First-principles data

According to DFT (PBEsol), Cs4Au3Ag (space group Pmm2) has a volume of 38.6 Å³/atom.

According to r2SCAN meta-GGA, tetragonal MgAg2SiSe4 (space group I-42m) has a volume of 25.2 Å³/atom.

At the DFT (PBEsol) level, AgNiSn (space group P4/nmm) shows a volume of 17.1 Å³/atom.

According to PET-OMat-S (machine-learned potential), orthorhombic manganese monophosphide (space group Cmcm) has a volume of 11.5 Å³/atom. When MnP (Pnma) is measured, the volume is 12.34 Å³/atom (diffraction).

At the r2SCAN+D3(BJ)-ATM level, CrB-type yttrium monosilicide (+0.8% [100] uniaxial strain) shows a volume of 21.6 Å³/atom.

At the PET-OMAD-S+D3(BJ) (machine-learned potential) level, trigonal InSbSSe2 (space group P3m1) shows a volume of 23.5 Å³/atom.

According to r2SCAN meta-GGA, monoclinic Au2Ge2BiSb (space group Pm) (+0.5% [001] uniaxial strain) has a volume of 22.8 Å³/atom.

According to DFT (PBEsol), monoclinic AgZn4 intermetallic (space group C2/m) has a volume of 14.5 Å³/atom.

At the DFT (PBEsol) level, tetragonal TiRhAl2 intermetallic (space group I4/mmm) (at 4.5 gigapascals) shows a volume of 14.0 Å³/atom.

According to r2SCAN-L, rhombohedral Ba4N2FBr (space group R-3m) has a volume of 25.8 Å³/atom.

At the vdW-DF2 level, rhombohedral CsBiS2 (cesium bismuth sulfide) (space group R-3m) shows a volume of 33.7 Å³/atom.

According to mBEEF, Ti4Pt4Si3Ge (space group P-43m) has a volume of 16.7 Å³/atom.

According to HSE06 hybrid DFT, monoclinic ordered Ti5Al0.5Ga0.5 (space group C2/m) has a volume of 16.7 Å³/atom.

At the MS1 level, ZrGeO4 (space group I41md) shows a volume of 11.3 Å³/atom. In experiments on ZrGeO4 (I41/a), the volume is 10.41 Å³/atom (diffraction).

At the PET-OMat-S (machine-learned potential) level, Rh2In3 (space group P-3m1) (-0.8% uniaxial strain along [0001]) shows a volume of 19.7 Å³/atom.

At the WC level, rhombohedral ordered Cd0.25Zn0.75O (space group R-3m) shows a volume of 10.4 Å³/atom.